First-principles data

scheelite hafnium germanate
functional: HSE06 hybrid DFT
remark: without LO-TO splitting
highest Γ-point phonon frequency: 811 cm⁻¹

orthorhombic cesium antimony chloride
functional: r2SCAN+rVV10
remark: without LO-TO splitting
highest Γ-point phonon frequency: 305 cm⁻¹
experiment: highest zone-centre phonon 315 cm⁻¹ (orthorhombic beta phase, single crystal, 300 K, Raman spectroscopy)